r²SCAN+rVV10 gives Ru2SO6 (P1) an average volume per atom of 12 Å³ per atom.

DFT (r2SCAN) predicts that Sr2B (C2/m) has an average volume per atom of 38 Å³ per atom.

DFT (r2SCAN) gives BiPO4 (Cmcm) an average volume per atom of 14 Å³ per atom. In experiments on BiPO4 (P21/m), the volume is 13.44 Å³/atom (diffraction).

r²SCAN+rVV10 gives Mg3P2 (P-3m1) an average volume per atom of 19 Å³ per atom. When Mg3P2 (Pn-3m) is measured, the volume is 20.75 Å³/atom (diffraction).

MS2 predicts that half-Heusler YNiBi (F-43m) has an average volume per atom of 22 Å³ per atom.

r²SCAN+rVV10 predicts that TlBiSe2 (P63/mmc) has an average volume per atom of 29 Å³ per atom.

DFT (r2SCAN) gives Ba3MoTcO7 (Cmcm) an average volume per atom of 15 Å³ per atom.

DFT (r2SCAN) gives WRe3N (P6_3mc) an average volume per atom of 13 Å³ per atom.

DFT (r2SCAN) gives B2O3 (Fdd2) an average volume per atom of 15 Å³ per atom. In experiments on B2O3 (P3121), the volume is 9.05 Å³/atom (diffraction).

DFT (r2SCAN) predicts that ZnScO (P4/nmm) has an average volume per atom of 16 Å³ per atom.

r²SCAN+rVV10 gives FeBSe3 (Pmn21) an average volume per atom of 19 Å³ per atom.

r²SCAN+rVV10 gives BiSc3Te6 (P2/m) an average volume per atom of 31 Å³ per atom.

DFT (r2SCAN) predicts that ZrNb3Mn4Si4 (Pm) has an average volume per atom of 15 Å³ per atom.

DFT (r2SCAN) gives Rb3Y2(AsO4)3 (C2/c) an average volume per atom of 17 Å³ per atom.

DFT (r2SCAN) gives Cu5ScO4 (Immm) an average volume per atom of 12 Å³ per atom.

DFT (r2SCAN) gives Co4Rh5Pt (Amm2) an average volume per atom of 13 Å³ per atom.

DFT (r2SCAN) gives VMnSi (P-62m) an average volume per atom of 13 Å³ per atom.

DFT (r2SCAN) gives BaSr5As3 (C2/c) an average volume per atom of 38 Å³ per atom.

r²SCAN+rVV10 predicts that Co2FeRuS5 (R3m) (ISPIN = 1) has an average volume per atom of 15 Å³ per atom.

DFT (r2SCAN) gives ZnVO2 (R-3m) an average volume per atom of 10 Å³ per atom.

r²SCAN+rVV10 gives Mg5Se3 (P3) an average volume per atom of 21 Å³ per atom.

DFT (r2SCAN) gives Ir2SiO6 (P-42_1m) an average volume per atom of 10 Å³ per atom.

r²SCAN+rVV10 gives Sr2Zn4Mn2As2Te5 (I-4m2) an average volume per atom of 27 Å³ per atom.

DFT (PBEsol) gives Li2Pd2H (Cmce) an average volume per atom of 11 Å³ per atom.